With r²SCAN, we obtain for the (100) surface of Cd2GeS4 in I-42m, No. 121 a surface energy per unit area of 0.38 J m⁻².
With r²SCAN, we obtain for HfSi in Cmcm a shear modulus G of 102 GPa and a Young's modulus of 253 GPa.
Calculations on As-site C in BeGeAsP in Cc, No. 9 with a hydrogen-like model (on r2SCAN's band mass) (remark: a hydrogen-like estimate) yield an acceptor level above the VBM of 0.04 eV and a trap depth of the deepest defect level, relative to the nearest band edge of 0.04 eV.
With a fit to the RPA's screening (on r2SCAN's bands), we obtain for Pb8Zr5Ti3O24 in Pm, No. 6 an inverse range of the dielectric screening of 1.35 Å⁻¹.
With r²SCAN, we obtain for the (10-1) surface of MgTeO4 in P2/c, No. 13 a surface energy per unit area of 1.14 J m⁻².
Calculations on the (0001) surface of Tl2PbCr2O8 in R-3m with band alignment (HSE06, as a correction to r2SCAN+rVV10) (remark: the crystal distorts in a learned potential) yield a barrier height min(Φ_e, Φ_h) from GaAs at the HSE06 level of 0.50 eV, an E_v(GaAs) − E_v (HSE06, lowest-energy facet) of 0.99 eV and a ΔE_c relative to GaAs (HSE06, most stable surface) of 0.50 eV.
Calculations on a neutral Ag vacancy in AgZn2AlTe4 in I-4 with r2SCAN+rVV10 yield a change in total supercell magnetisation on introducing a vacancy of 0.00 Bohr magnetons.
With r²SCAN, we obtain for Cu2O (cuprous oxide) in P42/mnm, No. 136 a volume per atom of 11.3 A^3/atom. Experiment gives Cu2O (Pn-3m) a volume of 12.97 Å³/atom (diffraction).
With r²SCAN, we obtain for the (11-22) surface of Zr5Sb3N in P63/mcm, No. 193 an adsorption energy of the undissociated H2 molecule with the r²SCAN meta-GGA of -0.45 eV.
Calculations on YPd2In2 in P21/m, No. 11 with r²SCAN yield a compression modulus of 97 GPa.
With r²SCAN, we obtain for Sr7Nb6O20N in P-1, No. 2 (nonmagnetic calculation) a volume per atom of 13.3 A^3/atom.
With r²SCAN, we obtain for Hf3MoC4 in R-3m, No. 166 a net magnetic moment μ of 0.00 Bohr magnetons per atom.
Calculations on CeHf2N4 in Pnma, No. 62 with r2SCAN+rVV10 yield a shear modulus G of 111 GPa and a Young's modulus of 281 GPa.
Calculations on the (010) surface of KAgCO3 (potassium silver carbonate) in Ibca, No. 73 with r²SCAN yield a surface energy per unit area of 0.22 J m⁻².
Calculations on Sr8GaAl11O24Se2 in P-4 with r²SCAN yield a shear modulus G of 33 GPa and a Young's modulus of 88 GPa.
With r²SCAN, we obtain for the neutral N vacancy in ordered Sc0.25Al0.75N in Cm, No. 8 a change in total supercell magnetisation on introducing a vacancy of 1 Bohr magnetons.
With r²SCAN, we obtain for MgZn in Pmma a formation energy from the elements of -0.08 eV per atom. Experiment gives MgZn (phase not stated) a formation enthalpy of -4 kcal/mol (298 K).
Calculations on Sr3Sc2O6 in R-3c, No. 167 with r2SCAN+rVV10 yield a shear modulus G of 66 GPa and a Young's modulus of 166 GPa.
With G0W0 from r2SCAN, we obtain for BeInAlTe4 in I-4, No. 82 (against: ZnTe) a theoretical E_g^QP (G₀W₀) of 2.12 eV.
With r²SCAN, we obtain for SrIr2Al5 in Immm, No. 71 a shear modulus G of 45 GPa and a Young's modulus of 109 GPa.
With r²SCAN, we obtain for the (100) surface of DySb in Fm-3m a workfunction of 4.11 eV.
With r²SCAN, we obtain for Mn4FeAl5 in P4/mmm, No. 123 a D_calc of 4.99 g/cm³, an E_compound − E_competing phases of 12 meV/atom, a cohesive energy of the solid of 3.85 eV per atom and a D(E_F) of 0.46 per eV per atom.
With r²SCAN, we obtain for RbCuO2 in Cmcm, No. 63 an electron polaron level below the CBM of 0.94 eV, a stabilization energy due to electron self-trapping of 0.38 eV and a small electron polaron binding energy on a metal or metalloid site of 0.38 eV.
With r²SCAN, we obtain for Fe8Ga in I4/mmm, No. 139 a particle elongation (Gibbs–Wulff construction) of 1.008, a Wulff shape flatness of 1, an average surface energy γ_avg of the Wulff particle of 2.27 J m⁻², a ΔE_f (5 nm particle) of 0.168 eV per atom and an equilibrium morphology sphericity of 0.97.